First-principles data

crystal  space group  case  method  remark  result  experiment
Sr3Ga2P4  C2/c  -  the study of doping limits (r²SCAN, against HSE06's band edges)  -  n-type doping limit below the conduction-band bottom 0.06 eV; p-type doping limit above the valence-band top -0.24 eV  -
BiGa3N20O56(1 2 1) surface  I-4, no. 82  -  r²SCAN+rVV10  may be polar  surface energy 0.26 J/m2  -
chalcopyrite CdSb2Si  -  -  HSE06 hybrid DFT  -  computed least direct gap 0.94 eV  -
GaHfIr  P-62m, no. 189  -  DFT (PBEsol)  -  net moment 0.00 μB/atom  -
C2SiV5  I4/mcm, no. 140  Cl in an interstitial position  r2SCAN meta-GGA  with the framework broken  binding energy of one added Cl atom -5.42 eV  -
Hf2V2C3  R-3m  neutral C vacancy  r2SCAN meta-GGA  -  change of the net moment by a vacancy 0.00 μB  -
P3Pt7Sr2Zn  I-4m2, no. 119  -  r2SCAN meta-GGA  -  energy of formation -0.89 eV/atom  -
Li7O16Ta5  P1, no. 1  no spin  r²SCAN+U  -  density 6.39 g/cm³  -
In3S6Sc  I41/amd, no. 141  -  HSE06 hybrid DFT  -  computed band gap 1.80 eV  -
beta-tin Ge  I41/amd, no. 141  no spin  r2SCAN meta-GGA  -  volume 18.7 Å³/atom  Ge (Fd-3m): volume 22.63 Å³/atom (298 K, diffraction)
beta-Ga2Se3  Cc, no. 9  -  derived from HSE06, and from the study of doping limits (r²SCAN+rVV10, against HSE06's band edges)  -  span between the two doping limits 2.12 eV  -
Fe2Lu  P63/mmc, no. 194  -  r2SCAN meta-GGA  -  bulk modulus 97 GPa  -
Ge2Y  Cmcm, no. 63  -  r2SCAN meta-GGA  -  energy of formation -0.66 eV/atom  -
CaO24Pb7Ti8  Pm-3m, no. 221  -  HSE06 hybrid DFT  -  volume 12.0 Å³/atom  -
Sc2S  P4/nmm  -  r2SCAN meta-GGA  -  surface energy of the lowest termination of the easiest face 0.57 J/m²  -
Al2GaP3  Cc, no. 9  -  HSE06 hybrid DFT  -  computed least direct gap 2.61 eV  -